Crystal	Space group	System	Method	Remark	Average volume per atom [Å3/atom]	experiment
SrCa2MgO4	Cmmm, orthorhombic	-	DFT-r2SCAN	-	13	-
Na2TaBiO6	R3, rhombohedral	-	PET-MAD-S 1.6 (machine-learned potential)	-	12	-
ordered W0.5Mo0.5GeSi	Cm, monoclinic	-	DFT-r2SCAN	-	14	-
YInO3	P6_3/mmc, hexagonal	-	DFT-PBEsol	-	14	YInO3 (P63cm): volume 13.86 Å³/atom (diffraction)
InSb	Cmcm, orthorhombic	ε_biax = +1.2% in the (010) plane	DFT-PBEsol	doubtful: it relaxed to a cell whose proportions differ from the given one's by over 8%	28	unstrained InSb (F-43m): volume 33.85 Å³/atom (diffraction)
Nb6MoPt	Pm-3	-	DFT-PBEsol	-	17	-
KRbLaYTe4	P2/m	-	r²SCAN+rVV10	-	38	-
KIF	I4/mmm, tetragonal	-	DFT-r2SCAN	-	28	-
PSe2	C2, monoclinic	-	MACE-MPA-0+D3(BJ) (machine-learned potential)	doubtful	26	-
VSe2	Pnma, orthorhombic	-	DFT-PBEsol	-	17	-
ordered Mg0.5Hg0.5S0.25Se0.75	P3m1, trigonal	-	PET-OMAD-S (machine-learned potential)	-	27	-
NaAsTe2	R3m, rhombohedral	-	DFT-r2SCAN	-	29	-
ordered Cd0.2Hg0.8Se0.2Te0.8	R3m, rhombohedral	ε_biax = +3% in the (11-20) plane	DFT-HSE06	-	35	-
ordered Cd0.2Hg0.4Zn0.4Se	R3m, rhombohedral	ε_biax = +1.2% in the (0001) plane	HISS+SOC	-	27	-
ordered In0.5Ga0.5Te	P4/mmm, tetragonal	at p = 6 GPa	MACE-MPA-0 (machine-learned potential)	-	26	-
TaSbAs	P1, triclinic	-	DFT-PBEsol	-	20	-